crystal	symmetry	measured	method	remark	magnetic moment [μB/atom]
FeBi2O6	C2/c	-	r²SCAN	-	0.00
In2Zn3Te6	R3	-	HSEsol	-	0.00
Mg3Si2O9H4	P31m	-	r²SCAN	-	0.00
FeZr3	Cmcm	-	PBEsol	-	0.00
Mn2FeSbO6	R3	Mn2FeSbO6 (ilmenite-type, Fe/Sb disordered, R-3): saturation moment per atom = 0.435 μB (ceramic, 10 K, SQUID magnetometry)	r2SCAN+U	-	0.50
PbSnO4	I-4m2	-	r²SCAN	-	0.00
AlYTeO6	P-31c	-	r²SCAN	-	0.00
Sn3NbHf4	I4/mcm	-	r²SCAN	-	0.00
Nb4MnLi3O12	P1	-	r²SCAN	-	0.20
layered perovskite RuSr2O4	I4/mmm	-	r²SCAN	the magnetic order is undecided	0.29
AlZnPSe	R3m	-	r²SCAN	-	0.00
B4COCl6	R3m	-	rev-vdW-DF2	-	0.00
MgSb2P2O10H2	P1	-	r²SCAN	-	0.00
CaMgO2	Pmmn	-	r²SCAN	-	0.00
VInO2	C2/m	-	r2SCAN+U	the magnetic order is undecided	0.00
Fe4TaHf	P-3m1	-	r²SCAN	-	1.32
SnNi2Zr2	P4/mbm	-	r²SCAN	-	0.00
Ti5Sc3N8	R-3m	-	r²SCAN	-	0.00
MgK6Te4	P6_3mc	-	r2SCAN+rVV10	-	0.00
NiMg2La	Cmcm	-	r²SCAN	-	0.00
Ir3Sm2Ge5	Ibam	-	r²SCAN	4f moments left out	0.00
V7W2Mo2	C2/m	-	r²SCAN	-	0.14
AlFe6Ge	R-3m	-	r²SCAN	-	1.83
Mg2GaPN4	Pmn21	-	r2SCAN+rVV10	-	0.00
RuLaCa2O6	Pc	-	r2SCAN+rVV10	-	0.00
MgAs2	Pna2_1	-	r²SCAN	-	0.00
WSc2O6	P4_2/mnm	-	r²SCAN	-	0.00
CuHfSi	Pnma	-	r²SCAN	-	0.00
MoNiLaCaO6	Pc	-	r2SCAN+U	-	0.00
Bi2Sn2Y5	Cmce	-	r2SCAN+rVV10	the magnetic order is undecided	0.11
2H-TaSe2	P63/mmc	-	rev-vdW-DF2	-	0.00
Ni4CaAs3	Pnma	-	r²SCAN	-	0.00